DFT results

Crystal	Symmetry	System	Method	Remark	Calculated energy gap [eV]	expt.
orthorhombic Ni5AgSn2	Amm2	-	HISS	-	0.00	-
orthorhombic ordered Sn0.5Ge2.5C	Cmm2	at 8 gigapascals	r2SCAN	-	0.00	-
monoclinic AlB3N4	Pm	uniaxially strained by -1.5% along [001]	HSE06	-	4.26	-
rhombohedral RaBaSe2	R-3m	-	HISS	-	3.20	-
hexagonal MnPd5	P-62m	+6.75% [1-100]/[11-20] shear strain	LDA (VWN)	not the ground state	0.00	-
beta-WO3	Pbcn	-	HSE06	-	2.80	WO3 (P21/c): band gap 2.7 eV
monoclinic PbSiO4	P2/c	constrained to the SnSiO4 lattice	WC	-	1.26	-
tetragonal NbWV2Ge2	P4mm	-	HSE06	-	0.00	-
Cs2Na2TiTe4	C222	-	r2SCAN	-	1.60	-
tetragonal Ir2RhPt	I-4m2	-	HSEsol	-	0.00	-
La3GeSeS	C2	-	HSE06	-	0.00	-
orthorhombic ordered GaP0.5As0.5	Pmc21	-	HSE06	-	1.71	GaP0.5As0.5 (alloy, F-43m): band gap 2.0 eV (300 K)
CrVO4-type InVO4	-	uniaxially strained by -0.8% along [100]	DD-r2SCANH	-	5.90	-
cubic ScAuZn2	Fm-3m	-	HSE06	-	0.00	-
rhombohedral CsRbSn2O3	R-3m	(10-10)-plane biaxial strain: -2.4%	HSE06	-	1.71	-
argutite (GeO2)	-	-	HSE06	doubtful: two programs disagree under PBEsol	3.82	band gap 4.68 eV (rutile)
BeInAlSeS3	P1	-	HSE06	-	3.11	-
tetragonal Ta2AgCu5	P4/mmm	-	HSE06	-	0.00	-
HfZrAu4Cu2Zn4	C2/m	-	HSE06	-	0.00	-
tetragonal BaCa4Cd	P4/mmm	(001)-plane biaxial strain: -3%	HSE06	-	0.00	-
monoclinic Ba5N2S2	C2/m	-	HSE06	-	1.46	-
tetragonal ZrMo2N	P4/nmm	-	LAK	-	0.00	-
BaB2SiS6	P1	-	M05-2X	-	6.14	-
SrPdAg4	P-6m2	-	SCAN+rVV10	-	0.00	-
MgZnGeSe4	I-4	-	DD-PBE0	-	2.45	-
hexagonal GaP	-	(10-10)-plane biaxial strain: +0.75%	optB88-vdW	-	1.27	GaP (P63mc): band gap 2.19 eV (nanostructure, film, 10 K, photoluminescence excitation)
tetragonal Na2Mg2SbBi	P4mm	-	RS-DDH	-	1.07	-
orthorhombic Rb4Au4Se2TeS	Imm2	-	TASK	-	3.09	-
monoclinic MgSbSeSI	C2/m	-	r2SCAN	-	1.51	-
monoclinic Ag2CdGeSeTe3	Cm	uniaxially strained by +1% along [100]	Hartree-Fock	-	6.17	-
RhAl5	P4/mmm	-	r2SCAN+rVV10	-	0.00	-
FrAu2CuSe2	C2/m	on the lattice of FrAu2CuS2	HISS	-	2.20	-